First-principles data

Fr1 N2 Nb1 (No. 227) | r²SCAN | min. optical phonon freq. at Γ (imag. as negative): -57.41 cm^-1
Nb4 W1 (No. 87) | MACE-MPA-0 (machine-learned potential) | min. optical phonon freq. at Γ (imag. as negative): 131.7 cm^-1
chalcopyrite magnesium silicon arsenide, at 1 GPa | r2SCAN+D3(BJ)-ATM | min. optical phonon freq. at Γ (imag. as negative): 82.48 cm^-1 | orientationally averaged electronic relative permittivity ε<sub>r</sub>,∞: 8.611 | n<sub>∞</sub> (orientational average): 2.934
Au2 Br5 I3 Tl2 (No. 1), (001) biaxial strain, ε = +3% | rVV10 | min. optical phonon freq. at Γ (imag. as negative): 22.27 cm^-1
cadmium germanium phosphide (No. 115) | GGA-PBEsol | min. optical phonon freq. at Γ (imag. as negative): 61.59 cm^-1 | direction-averaged lattice contribution to the thermal conductivity at 300 K: 18.34 W/(m·K) | lattice contribution to the thermal conductivity normal to the c axis at 300 K: 20.65 W/(m·K) | lattice thermal conductivity κ<sub>L</sub> along c at 300 K: 13.72 W/(m·K) | average lattice thermal conductivity of the isotopically pure crystal at 300 K: 19.99 W/(m·K); vs experiment: CdGeP2 (I-42d): thermal conductivity 11 W/(m K) (298 K), thermal conductivity 0.11 W/(cm K) (polycrystal, 298.2 K, n-type, stoichiometric), thermal conductivity 11 W/(m K) (300 K)
Cd2 Cs2 S1 Se2 (No. 12), (100) biaxial strain, ε = -2% | r²SCAN | min. optical phonon freq. at Γ (imag. as negative): 31.87 cm^-1
Ti3Si (I4/mmm), on the lattice of Ti3Ge | PET-OMat-S (machine-learned potential) | min. optical phonon freq. at Γ (imag. as negative): 145.3 cm^-1
As1 In4 P3 (No. 221), -1% uniaxial deformation along [110] | GFN1-xTB (tight binding) | min. optical phonon freq. at Γ (imag. as negative): 31.06 cm^-1
Al1 Mg1 Pt2 Sr1 (No. 119) | SevenNet-0 (machine-learned potential) | min. optical phonon freq. at Γ (imag. as negative): 67.22 cm^-1
chalcopyrite cadmium germanium arsenide, -3% uniaxial deformation along [110] | GGA-PBEsol | min. optical phonon freq. at Γ (imag. as negative): 40.03 cm^-1
laitakarite (Bi<sub>4</sub>Se<sub>3</sub>) (No. 166) | GFN1-xTB (tight binding) | min. optical phonon freq. at Γ (imag. as negative): 25.85 cm^-1
Mo2 Ru1 Ti2 (No. 139) | PET-OMat-S (machine-learned potential) | min. optical phonon freq. at Γ (imag. as negative): 121.0 cm^-1
Sr2Pd (Fm-3m) | MACE-MPA-0 (machine-learned potential) | min. optical phonon freq. at Γ (imag. as negative): 92.10 cm^-1
Hf1 La2 O7 Zr1 (No. 8), at 15 GPa | GGA-PBEsol | min. optical phonon freq. at Γ (imag. as negative): 105.6 cm^-1 | orientationally averaged electronic relative permittivity ε<sub>r</sub>,∞: 5.355 | n<sub>∞</sub> (orientational average): 2.314
Rb2LiMoF6 (Fm-3m) | PET-OMat-S (machine-learned potential) | min. optical phonon freq. at Γ (imag. as negative): 88.35 cm^-1
Ag2 Al1 Ga1 Te6 Zn2 (No. 1), at 1.5 GPa | HSE06 | min. optical phonon freq. at Γ (imag. as negative): 32.95 cm^-1